Computed values

Calculations on Mn6FeNi (Pm-3) with SevenNet-l3i5 (machine-learned potential) yield a formation enthalpy of 0.0 eV atom⁻¹. With GGA-PBE, we obtain for TaNbP2 (P4/mmm) a formation enthalpy of -0.5 eV atom⁻¹. With GGA-PBE, we obtain for Zr3CN2 (P-3m1) (remark: doubtful: it includes the strain energy of another functional's geometry) a formation enthalpy of -1.5 eV atom⁻¹. With GGA-PBEsol, we obtain for alpha′-AlH3 (remark: doubtful: it includes the strain energy of another functional's geometry) a formation enthalpy of 0.0 eV atom⁻¹. In the lab, AlH3 (R-3c) shows a formation enthalpy of -11.4 kJ/mol, or -0.0295 eV per atom (by calorimetry). Calculations on K2AuBi (F-43m) with r²SCAN yield a formation enthalpy of -0.3 eV atom⁻¹. Calculations on Pb2ZrTiO6 (Pmm2) with GGA-PBEsol yield a formation enthalpy of -2.4 eV atom⁻¹. With GGA-PBEsol, we obtain for TaNbCl8 (P422) a formation enthalpy of -1.4 eV atom⁻¹. Calculations on W3Mo5 (C2/m) with PET-OMAD-S (machine-learned potential) yield a formation enthalpy of 0.0 eV atom⁻¹. Calculations on Ga4AlN5 (I-4m2) with GGA-PBEsol (remark: doubtful: it includes the strain energy of another functional's geometry) yield a formation enthalpy of -0.8 eV atom⁻¹. Calculations on VPtS4 (P2/m) with LAK (remark: doubtful: it includes the strain energy of another functional's geometry) yield a formation enthalpy of -0.6 eV atom⁻¹. Calculations on SnGeSi2S8 (Pmmm) with MACE-MPA-0 (machine-learned potential) yield a formation enthalpy of -0.1 eV atom⁻¹. With GGA-PBEsol, we obtain for RhPtAl2 (P4/mmm) a formation enthalpy of -1.0 eV atom⁻¹. With SevenNet-l3i5 (machine-learned potential), we obtain for wurtzite ZnTe (P63mc) a formation enthalpy of -0.5 eV atom⁻¹. Experiment gives ZnTe (F-43m) a formation enthalpy of -28.5 kcal/mol, or -0.618 eV/atom (298 K). Calculations on Co2Mg11 (I-43m) with LAK (remark: doubtful: it includes the strain energy of another functional's geometry) yield a formation enthalpy of 0.1 eV atom⁻¹. With DFT-LDA, we obtain for AuCu3-type MgPd3 a formation enthalpy of -0.5 eV atom⁻¹. With r²SCAN, we obtain for WNbO4 (P-421m) a formation enthalpy of -2.4 eV atom⁻¹. With GGA-PBEsol, we obtain for W3ReO12 (P4/mmm) a formation enthalpy of -2.1 eV atom⁻¹. With PET-MAD-S 1.6 (machine-learned potential), we obtain for PdAuSn8 (C222) a formation enthalpy of -0.1 eV atom⁻¹. Calculations on RuNiGe4 (R-3m) with GGA-PBE (remark: doubtful: it includes the strain energy of another functional's geometry) yield a formation enthalpy of -0.1 eV atom⁻¹. Calculations on MgBi2TiS6 (R3) with GGA-PBEsol yield a formation enthalpy of -0.8 eV atom⁻¹. With PET-OMat-S (machine-learned potential), we obtain for LiAg2 (P-3m1) a formation enthalpy of -0.1 eV atom⁻¹. Calculations on ScNb2VB4 (P1) (ordered P1 structure with 50% unlike-atom pairs) with r2SCAN+rVV10 yield a formation enthalpy of -0.7 eV atom⁻¹. Calculations on Zr2SiN4 (Imma) with GGA-PBE (remark: doubtful: it includes the strain energy of another functional's geometry) yield a formation enthalpy of -1.1 eV atom⁻¹. Calculations on Sc5YN6 (P4/mmm) with GGA-PBEsol yield a formation enthalpy of -2.0 eV atom⁻¹. Calculations on Ge7C (C2/m) with DFT-LDA yield a formation enthalpy of 0.3 eV atom⁻¹. Calculations on W7Co (Cmmm) with MACE-MPA-0 (machine-learned potential) yield a formation enthalpy of 0.1 eV atom⁻¹. Calculations on ZrMoH (Amm2) with PET-OMat-S (machine-learned potential) yield a formation enthalpy of -0.1 eV atom⁻¹. Calculations on PtNiCu2 (R3m) with optB88-vdW yield a formation enthalpy of 0.0 eV atom⁻¹. Calculations on NiPTe3 (R-3) with rev-vdW-DF2 yield a formation enthalpy of 0.0 eV atom⁻¹. With GGA-PBEsol, we obtain for rutile WO2 (P42/mnm) a formation enthalpy of -2.0 eV atom⁻¹. In experiments on WO2 (monoclinic, P21/c), the formation enthalpy is -589.5 kJ/mol, or -2.037 eV/atom (298 K). With PBE+D3(BJ), we obtain for Ge2SSe3 (P3m1) a formation enthalpy of -0.2 eV atom⁻¹. With PET-OMat-S (machine-learned potential), we obtain for SnGe9 (Imm2) a formation enthalpy of 0.0 eV atom⁻¹.